Simulation summary

optB88-vdW gives MoSi₄Ti in #22 a volume of 14.2 Å³/atom.
SevenNet-0 (machine-learned potential) predicts that cerium monotelluride in #225 has a volume of 32.4 Å³/atom. When CeTe (Fm-3m) is measured, the volume is 31.95 Å³/atom (diffraction).
GGA-PBE gives Ge2BiSbTe5 in Cm a volume of 32.9 Å³/atom.
GGA-PBEsol predicts that cobalt monoboride in #63 has a volume of 7.6 Å³/atom. Experiment gives CoB (Pnma) a volume of 7.86 Å³/atom (diffraction).